GGA-PBEsol gives LaIn2Ge2 (space group P-3m1) a volume per atom of 25 Å³ per atom.

r²SCAN gives WO$_{3}$ (space group P-42$_{1}$m) (-1.5% isotropic strain within the (001) plane) a volume per atom of 14 Å³ per atom. As measured, unstrained WO3 (P21/c) has a volume of 13.22 Å³/atom (diffraction).